Calculated properties

* ordered W0.5Mo0.5S2 in P-6m2, #187, biaxial ε_∥ = +3%, (0001) plane: GW (G0W0 from LDA) calculated energy band gap 0.9 eV; vs expt.: unstrained W0.5Mo0.5S2 (alloy, P63/mmc): band gap 1.4 eV (photoluminescence at ambient conditions)
* Ca1 Ni2 Si2 in I4/mmm, #139: DFT (LDA) calculated energy band gap 0.0 eV
* O7 Sc1 Si2 Y1 in C2, #5, C2 site ordering, fraction of unlike pairs = 100%: HSE03 calculated energy band gap 6.4 eV
* Al1 Ga1 In2 N4 in R3m, #160: PBE+D3(BJ) calculated energy band gap 0.3 eV
* ZrSeTe, sheet, +0.8% uniaxial strain in its plane, at right angles to a shortest lattice vector: DFT-PBE calculated energy band gap 0.0 eV
* InGaSSe, sheet, +1.2% uniaxial strain in its plane, at right angles to a shortest lattice vector: HSE06@PBE calculated energy band gap 2.1 eV
* ordered Ge0.4Si0.6 in C2/m, #12, biaxial ε_∥ = +2%, (001) plane: HSE06@PBE calculated energy band gap 0.8 eV
* Ba1 Ge1 H2 O4 in I-42d, #122, at p = 6 GPa: DFT (LDA) calculated energy band gap 4.5 eV